DFT results

1. IrSi4Ti3 (Pm, No. 6): PBEsol lattice constant a 4.898 Å, lattice constant b 3.765 Å, lattice constant c 6.137 Å, density 6.578 g/cm³, mean distance to the nearest neighbour 2.473 Å, β of the conventional cell 91.59 °
2. Ge3SnTe4 (Pm, No. 6): rev-vdW-DF2 lattice constant a 4.573 Å, lattice constant b 4.267 Å, lattice constant c 11.91 Å, density 6.053 g/cm³, mean distance to the nearest neighbour 2.814 Å, β of the conventional cell 91.08 °
3. CrFeHfSn2 (P21/c): PBE lattice constant a 8.449 Å, lattice constant b 7.524 Å, lattice constant c 5.677 Å, β of the conventional cell 90.90 °
4. C4HoV (Pbam, No. 55): PBE lattice constant a 7.481 Å, lattice constant b 10.05 Å, lattice constant c 3.007 Å
5. CsF6GaNi (Imma, No. 74): PBE+U lattice constant a 7.339 Å, lattice constant b 7.419 Å, lattice constant c 10.41 Å
6. AlAuCoRu (Pmmm, No. 47), at 9 GPa: PBEsol lattice constant a 3.959 Å, lattice constant b 3.314 Å, lattice constant c 3.976 Å, density 12.22 g/cm³, mean distance to the nearest neighbour 2.582 Å, mean distance from the Co site to its 12 nearest neighbours 2.658 Å
7. Au2Th (P6/mmm, No. 191), at 4.5 GPa: r²SCAN lattice constant a 4.745 Å, lattice constant c 3.369 Å, density 15.82 g/cm³, mean distance to the nearest neighbour 2.898 Å, shortest distance from Au to its first shell of neighbours 2.739 Å, longest distance from Au to its first shell of neighbours 2.739 Å [experiment: Au2Th (P6/mmm) at ambient pressure: a = 4.747, c = 3.421 Å (diffraction)]
8. MgP2Ru (R3m, No. 160): PBE lattice constant a 3.824 Å, lattice constant c 19.73 Å, density 3.735 g/cm³, mean distance to the nearest neighbour 2.318 Å, shortest distance from P to its first shell of neighbours 2.240 Å, longest distance from P to its first shell of neighbours 2.529 Å